DFT results

According to MACE-MPA-0 (machine-learned potential), Rb substituting for Ba in Ba2ScRuO6 (Fm-3m) (1 in 6) (remark: not the ground state) has a substitution energy E_sub of 3.50 eV.
At the r2SCAN level, neutral antisite hafnium on the copper sublattice (site 3 of 5) in orthorhombic Cu₁₀HfY (Pmmm) (supercell size: 24 atoms, reference: pure elements) shows a ΔEf of 0.94 eV.
At the PBEsol level, monoclinic GaRu₄Ta₂Zr (C2/m) shows a cell volume per atom of 15.3 Å³ per atom.
According to LDA, the (101) facet of tetragonal CaPd₄Sn₂ (I4/mcm) (11.6 Å slab) has a theoretical E_gap of 0.00 eV.
According to HSE06, N substituting for S in MnS (Cmc21) (1 in 16) has a theoretical largest gap near EF of 0.866 eV, a theoretical HOMO-LUMO energy gap ΔEHL of 0.551 eV, a total spin moment ms of the cell of 1 μ_B and a max. atomic spin moment ms of 4.082 μ_B.
At the r2SCAN level, Ba2SrFe3O9 (P-3m1) shows a formation energy from the elements of -2.22 eV per atom.
According to HSE06, a (100) film of Hf5In2 (about 13 Å thick ({211} on the underlying cubic axes), with Sc for the outermost Hf) has a theoretical E_gap of 0.00 eV.
According to HSE12s, monoclinic CsH₂N (P2₁/m) has a theoretical minimum direct band gap of 3.302 eV.
According to PBEsol, Y3Pd3Si2Ge (P-62m) has a cell volume per atom of 18.3 Å³ per atom.
According to r2SCAN, rhombohedral CoCu₂Ni (R3̄m) has a total magnetic moment per atom of 0.51 μ_B/atom.
At the r2SCAN level, phosphorus at the carbon position (next to 3 Mo and 3 Ti) in trigonal C₂Mo₃N₂Ti (P3m1) (1 in every 8 substituted) shows a cell length a of 2.923 Å, a c-axis length of 11.35 Å, a doped-site bond distance d_avg, averaged over the 6 nearest neighbours of 2.345 Å and a lattice volume change on a per-atom basis of 3.037 %.
At the r²SCAN+SOC level, the (100) facet of tetragonal Ge₂LaRhZn (I4̄m2) (4.2 Å slab) shows an electron work function of 3.62 eV.
According to PET-OMat-S (machine-learned potential), a neutral hafnium-site vacancy (next to 4 C and 2 N) in tetragonal CHfNZr (P4mm) (supercell size: 48 atoms, reference: pure elements) has a ΔEf of 5.59 eV.
At the r2SCAN level, the (112̄0) facet of trigonal CsF₆LiTi (P312) (10.6 Å slab) shows a surface energy γ of 0.57 J/m2.
According to PBEsol, Mo5Ir4Rh (P4/mmm) has an electronic DOS in a window of about ±0.2 eV centered on the Fermi energy of 0.556 states/eV per atom, a polycrystalline shear modulus in the Voigt-Reuss-Hill approximation of 184.1 GPa, a Young's modulus (Voigt–Reuss–Hill average) of 465.9 GPa, an elastic constant C11 of 660.0 GPa, an elastic constant C12 of 95.32 GPa and an elastic constant C13 of 229.7 GPa.
At the r²SCAN+rVV10 level, strontium at the barium position in tetragonal BaCu₂O₂ (I4₁/amd) (1 in every 6 substituted) shows a substitution energy E_sub of -0.11 eV.
According to mBEEF, the (010) facet of monoclinic Ag₂GeHgS₃Te (Cm) (4.0 Å slab) has a theoretical E_gap of 2.01 eV.
At the PET-MAD-S 1.6 (machine-learned potential) level, a neutral tantalum-site vacancy in trigonal Mo₂Ta (P3̄m1) (Mo-rich limit, 36-atom supercell) shows a ΔEf of 3.99 eV.
According to PET-OMat-S (machine-learned potential), monoclinic Ge₄Nb₄PdPt₃ (Pm) has a formation energy from the elements of -0.54 eV per atom.
According to HSEsol, monoclinic Bi₂La₄Sb₂Sc₃Zr (C2) has an electronic DOS in a window of about ±0.4 eV centered on the Fermi energy of 0.918 states/eV per atom.
At the r²SCAN+rVV10 level, the (001) surface of YbNi4As2 (P42/mnm) (3.7 Å film) shows an electronic DOS in a window of about ±0.2 eV centered on the Fermi energy of 2.340 states/eV per atom.
Measurements on B2Eu3O6 (R-3c) find a = 9.069, c = 12.542 Å (powder XRD). At the PBEsol level, rhombohedral B₂Eu₃O₆ (R3̄c) shows a cell length a of 8.941 Å and a c-axis length of 12.25 Å.
In the lab, BaCoO3 (hexagonal, chains of face-sharing CoO6 octahedra, P63/mmc) shows an ordered moment of 0.53 μB (for Co, neutron powder diffraction). At the r²SCAN+rVV10 level, BaCoO3 (Cmcm) shows a max. atomic spin moment ms of 1.986 μ_B.
At the HSE06 level, a (100) thin film of Al₃O₆Y (slab thickness of about 10 Å, surface indexed in the ordered cell) shows a theoretical minimum direct band gap of 4.175 eV.